Calculated properties

compound, symmetry, theory, result, experiment
wurtzite zinc(II) oxide, "P63mc, No. 186", GGA-PBE, mean atomic volume 12 Å^3/atom, volume = 11.80 Å³/atom (diffraction)
Ga2AlN3, "I-4m2, No. 119", r²SCAN, isotropic aggregate V_S 4.760 km s⁻¹; θ_D^el 706.8 K, -